DFT results

At the r2SCAN level, trigonal Ta2VO6 (P-31m) shows a cell length a of 5.215 Å, a c of 4.467 Å, a ρ of 8.032 g/cm^3, an average nearest-neighbor distance ⟨d_NN⟩ of 2.015 Å and a shortest interatomic distance of 1.996 Å.
According to HSE06, the (001) surface of Mn5Co6Si (Immm) (17.8 Å film) (remark: doubtful: it includes the strain energy of another functional's geometry) has a γ_surf of 1.92 J/m².
At the revPBE0 level, rock salt PbS shows a computed largest E_g near the Fermi energy of 1.407 eV and a computed occupied-unoccupied gap of 1.407 eV. Experiment gives it a band gap of 0.41 eV (powder, diffuse reflectance).
At the HSE06 level, SrTiNiAs2 (I-4m2) (remark: doubtful) shows a computed minimum vertical band gap of 0.602 eV.
According to r2SCAN, Pd substituting for Si in A15 Mo3Si (Pm-3n) (12.5% Pd) has a cell length a of 4.896 Å, a doped-site bond distance d_avg, averaged over the 12 nearest neighbours of 2.768 Å and a volumetric strain based on volume per atom of 0.654 %.
According to r2SCAN+SOC, the (001) surface of ScPtGe (Pnma) (11.1 Å film) (remark: doubtful: it includes the strain energy of another functional's geometry) has a γ_surf of 1.80 J/m².
At the MVS level, the (100) facet of stishovite (SiO2) (t_film = 8.4 Å) shows an electron affinity of 3.16 eV. In the lab, SiO2 (amorphous) shows an electron affinity of 0.9 eV (300 K, approximate).
According to r2SCAN, the (010) facet of orthorhombic Ba4SbS2 (Cmcm) (t_film = 14.6 Å) has a γ_surf of 0.46 J/m².
According to r2SCAN+rVV10, a sheet of monoclinic RhTeBr (P21/m) (1-layer-thick film) has an E_vac − E_VBM of 6.07 eV.
According to PBEsol, a (010) film of MgCoGa2 (≈7-Å-thick layer with the outermost Ga substituted by Al, indices in the ordered crystal's lattice basis) has a workfunction of 4.37 eV.
At the r2SCAN level, the (110) surface of ScHf4Rh5 (P4/mmm) (4.6 Å film) shows a workfunction of 3.89 eV.
At the LDA level, a (10-10) film of Zr3Ir2PdAl3 (≈12-Å-thick layer with the outermost Zr substituted by Ta, indices in the ordered crystal's lattice basis) shows a workfunction of 4.42 eV.
At the r2SCAN+rVV10 level, the (110) facet of tetragonal Nb8Ni (I4/mmm) (t_film = 13.5 Å) shows a γ_surf of 2.75 J/m².
At the HSE06 level, Sc4P3N (Pm-3m) shows a computed electronic band gap of 0.00 eV.
According to MACE-MPA-0 (machine-learned potential), copper on the nickel site in monoclinic MgNiSi3 (C2/m) (1/10 substitution) has a substitution energy of 1.38 eV.
According to r2SCAN, the (010) surface of Y7Pd2Se2 (Imm2) (7.6 Å film) has a computed electronic band gap of 0.00 eV.
According to PBEsol, neutral platinum on the zirconium site (14-fold site) in tetragonal Zr4PtCu (P4/mmm) (24-atom host supercell) has a density of states N(E) averaged over approximately E_F ± 0.4 eV of 0.864 states/eV per atom.
At the r2SCAN level, a neutral oxygen vacancy (site 1 of 3) in monoclinic KVS2O8 (C2/m) (36-atom simulation cell, with respect to the elemental phases) shows a defect formation enthalpy ΔH_f of 3.02 eV.
According to vdW-DF2, the (100) facet of triclinic W2RuSe4 (P-1) (t_film = 13.1 Å) has an electron affinity of 4.63 eV.
At the r2SCAN level, indium on the zinc site (site 1 of 2) in tetragonal CrZn6 (I4/mmm) (1/24 substitution) shows a density of states N(E) averaged over approximately E_F ± 0.4 eV of 0.327 states/eV per atom, a degree of spin polarisation around E_F of -1.06 %, a net spin magnetisation per cell of 0.242 Bohr magnetons and a maximum site-projected spin moment of 2.973 Bohr magnetons.
According to PBEsol, germanium on the tantalum site in baddeleyite-type TaNO (1/8 substitution) has a net spin magnetisation per cell of 0.999 Bohr magnetons and a maximum site-projected spin moment of 0.387 Bohr magnetons.
At the r2SCAN level, La2NiTiO6 (R-3) (remark: not the ground state) shows a volume per atom of 12.0 Å³/atom.
At the r2SCAN level, the (110) surface of TiTa4Nb5 (P4/mmm) (9.3 Å film) shows a workfunction of 4.72 eV.
According to OFR2, monoclinic RbSnCl3 (P21/m) has an E_f of -1.51 eV/atom.
At the HSE06+D3 level, a sheet of SiSTe (P21/c) (1 layer) shows a computed electronic band gap of 3.04 eV.
At the LDA (VWN) level, MnTe2 (P-3m1) shows a density of states N(E) averaged over approximately E_F ± 0.2 eV of 0.662 states/eV per atom, a mean Fermi speed of 3.992 10⁵ m/s, a degree of spin polarisation around E_F of 9.98 % and a maximum site-projected spin moment of 3.257 Bohr magnetons. When MnTe2 (cubic, Pa-3) is measured, the ordered moment is 5 μB (for Mn, 4.2 K).
According to r2SCAN+D3(BJ), a sheet of monoclinic ordered WS1.4Se0.6 (Cm) (2 layers thick) has a harmonic average of the effective mass of holes over crystal directions of 1.024 m_e.
At the HSE12s level, the (100) facet of monoclinic Au8In (C2/m) (t_film = 17.2 Å) (remark: doubtful: it includes the strain energy of another functional's geometry) shows a γ_surf of 0.90 J/m².
According to PET-MAD-S 1.6 (machine-learned potential), potassium on the cesium site in monoclinic ordered Cs0.5Rb1.5CuP (Pm) (1/4 substitution) has a substitution energy of -0.04 eV.
At the r2SCAN level, tungsten on the cadmium site in wurtzite CdSe (1/18 substitution) (remark: doubtful) shows a computed largest E_g near the Fermi energy of 1.292 eV. Experiment gives undoped CdSe (α, P63mc) a band gap of 1.74 eV (298 K).
According to HSE06, a sheet of monoclinic Pb2CdO2I2 (C2/m) (2 layers thick) has an electron band mass of 0.34 m_e.
According to PBE0, orthorhombic CuSiO3 (Pmma) (remark: not the ground state; doubtful) has a computed largest E_g near the Fermi energy of 4.606 eV. In the lab, CuSiO3 (dehydrated dioptase, R-3) shows a band gap of 3.52 eV (powder, 300 K, UV-VIS reflectance).